Computed values

rSCAN run on Nb2Se2STe, 2D form, at the lattice parameters of Mo2Se2STe finished: calculated band gap Eg = 0.00 eV
DFT (PBEsol) run on CaCd2 (space group I4/mmm) finished: heat of formation = -0.27 eV per atom
CHGNet 0.3.0 (machine-learned potential) run on CrO (space group P42/mmc), -1.6% biaxial strain in the (001) plane finished: strain-induced change in total energy = 2.796 meV atom⁻¹, avg. in-plane stress (+ = tension) = -2.244 GPa
DFT (PBEsol) run on ordered W0.5Mo0.5 (space group Pmm2), +2.4% [010] uniaxial strain finished: volume per atom = 15.7 Å³/atom
WC run on Mg2AgCd (space group Fm-3m) finished: D(E) averaged from about 0.2 eV below to about 0.2 eV above EF = 0.266 states/eV per atom, ⟨vF⟩ = 13.11 10⁵ m/s
DFT (LDA) run on ordered Co2Sn0.5Ge0.5 (space group P-6m2) finished: D(E) averaged from about 0.2 eV below to about 0.2 eV above EF = 1.336 states/eV per atom, highest spin magnetic moment among all atomic sites = 0.000 μB
MACE-MPA-0 (machine-learned potential) run on BaSrFeBiO6 (space group F-43m), +3.6% biaxial strain in the (001) plane (remark: not the ground state) finished: volume per atom = 15.0 Å³/atom
DFT (LDA) run on MgSnGe2N4 (space group Cm) (remark: doubtful: it includes the strain energy of another functional's geometry) finished: heat of formation = -0.43 eV per atom
PBE+D3(BJ) run on Hf2SSe2Te (space group Cm) (remark: doubtful) finished: D(E) averaged from about 0.4 eV below to about 0.4 eV above EF = 0.152 states/eV per atom
DFT (LDA) run on In4N3As (space group Pmm2) finished: D(E) averaged from about 0.2 eV below to about 0.2 eV above EF = 0.099 states/eV per atom
GLLB-SC run on Ti2O3 (space group R-3m), P = 3 GPa finished: calculated lowest direct band-gap energy E_dir = 1.883 eV
DFT (r2SCAN) run on LaGaSb2 (space group C2221) finished: volume per atom = 27.9 Å³/atom
DFT (PBE) run on Pt3Se4S2, sheet finished: unit-cell edge length a = 6.379 Å, cell length b = 11.06 Å, mean NN distance = 2.460 Å, vertical distance between the top and bottom atoms = 2.671 Å
DFT (PBE) run on Nb2CN (space group R-3m) (remark: doubtful: it includes the strain energy of another functional's geometry) finished: energy relative to the P4/mmm ordering = -40.71 meV atom⁻¹
rev-vdW-DF2 run on Zr2Fe2AsI (space group R3m), +2.4% shear strain between [1-100] and [0001] finished: calculated lowest direct band-gap energy E_dir = 0.500 eV
DFT (r2SCAN) run on perovskite NaWO3 (remark: doubtful) finished: D(E) averaged from about 0.2 eV below to about 0.2 eV above EF = 0.195 states/eV per atom
PET-OMAD-S (machine-learned potential) run on YRh3C (space group Pm-3m) finished: lowest q = 0 optical phonon frequency ν_opt (minus sign if imaginary) = 134.0 cm-1
r2SCAN+rVV10 run on VSiC2 (space group P63mc), -0.75% [1-100] uniaxial strain finished: D(E) averaged from about 0.2 eV below to about 0.2 eV above EF = 0.463 states/eV per atom
DFT (r2SCAN) run on TiO2-II finished: volume per atom = 10.2 Å³/atom [experiment: TiO2 (P42/mnm): volume = 10.38 Å³/atom (diffraction)]
PW91 run on GaAlO3 (space group R-3c) (remark: doubtful: it includes the strain energy of another functional's geometry) finished: heat of formation = -2.30 eV per atom
DFT (r2SCAN) run on Ba2BiNbO6 (space group P4/mmm) finished: volume per atom = 15.8 Å³/atom
DFT (PBEsol) run on Sn3SeTe2 (space group C2/m) finished: volume per atom = 29.5 Å³/atom
DFT (PBEsol) run on Hg3Sb (space group Pmm2), at the lattice parameters of Ag3Sb finished: lowest q = 0 optical phonon frequency ν_opt (minus sign if imaginary) = 41.13 cm-1
DFT (PBE) run on half-Heusler ZrCoBi, under biaxial strain of +4.5% in the (110) plane, other dimensions fixed finished: calculated lowest direct band-gap energy E_dir = 1.084 eV